{"compound": "tetragonal Cu32Hg15MnO64", "space_group": "No. 82", "method": "r2SCAN+U", "energy of formation [eV/atom]": -0.57}
{"compound": "BaSrGdBiO6", "space_group": "P-1", "system": "(110) surface", "method": "r2SCAN+rVV10", "surface energy [J/m2]": 1.21}
{"compound": "orthorhombic Ca2PN3", "space_group": "No. 36", "method": "HSE06", "calculated band gap [eV]": 3.61}
{"compound": "beta-vanadium pentoxide", "method": "HSE06", "calculated least direct gap [eV]": 3.22, "expt.": "V2O5 (Pmmn): smallest direct gap = 2.3 eV (powder, diffuse reflectance)"}
{"compound": "TiTaAlC", "space_group": "P-3m1", "method": "r²SCAN", "energy of formation [eV/atom]": -0.70}
{"compound": "monoclinic lead arsenite", "space_group": "No. 14", "system": "germanium-for-arsenic substitution", "method": "r2SCAN+rVV10, against HSE06's band edges", "defect's deepest level, from the nearer band edge [eV]": 1.23, "defect's donor level, below the conduction-band bottom [eV]": 3.25, "dopant acceptor level above the valence-band top [eV]": 1.23}
{"compound": "Ruddlesden-Popper barium orthostannate", "space_group": "No. 139", "method": "r²SCAN", "energy of formation [eV/atom]": -2.61}
{"compound": "hexagonal Sr4Pd5Zn3", "space_group": "No. 187", "system": "boron at an interstitial site", "method": "r²SCAN", "change of the cell's net moment with one B atom added [μB]": 0.00}